First-principles data

Mn₃LiO₆ (Cm); r²SCAN; largest site-resolved magnetic moment 3.14 μB; spontaneous magnetization 0.00 T; energy advantage of parallel spin alignment over the best alternative arrangement -32 meV per magnetic atom
Ti₁₆Fe₁₂HgCa₃O₄₈ (R3); r2SCAN+U (remark: the magnetic order is undecided); largest site-resolved magnetic moment 3.43 μB; spontaneous magnetization 0.67 T; energy advantage of parallel spin alignment over the best alternative arrangement 0.0 meV per magnetic atom
iseite (Mo₃Mn₂O₈); r2SCAN+U; largest site-resolved magnetic moment 4.17 μB; spontaneous magnetization 0.00 T; energy advantage of parallel spin alignment over the best alternative arrangement -12 meV per magnetic atom; vs lab value: ordered moment = 4.2 μB (for Mn, 2 K, neutron powder diffraction)
Mn₂Sb₃O₆Cl (P2/c); r2SCAN+U+rVV10; largest site-resolved magnetic moment 4.10 μB; spontaneous magnetization 0.00 T; energy advantage of parallel spin alignment over the best alternative arrangement -19 meV per magnetic atom
Ir₂La₃ (R-3); r²SCAN (remark: the magnetic order is undecided); largest site-resolved magnetic moment 0.02 μB; spontaneous magnetization 0.01 T
HfXe₁₅N₁₆H₁₆O₄₈F₃₂ (Cm); r2SCAN+D4 (remark: the magnetic order is undecided); largest site-resolved magnetic moment 0.36 μB; spontaneous magnetization 0.01 T
GaTaRh₂ (Fm-3m); r²SCAN (remark: the magnetic order is undecided); largest site-resolved magnetic moment 0.22 μB; spontaneous magnetization 0.11 T; magnitude of the spin polarisation P at the Fermi energy 11 %; energy advantage of parallel spin alignment over the best alternative arrangement 2 meV per magnetic atom
Au₂PdTi (Pmmn); r²SCAN; largest site-resolved magnetic moment 0.37 μB; spontaneous magnetization 0.00 T; magnitude of the spin polarisation P at the Fermi energy 0.00 %; energy advantage of parallel spin alignment over the best alternative arrangement -6 meV per magnetic atom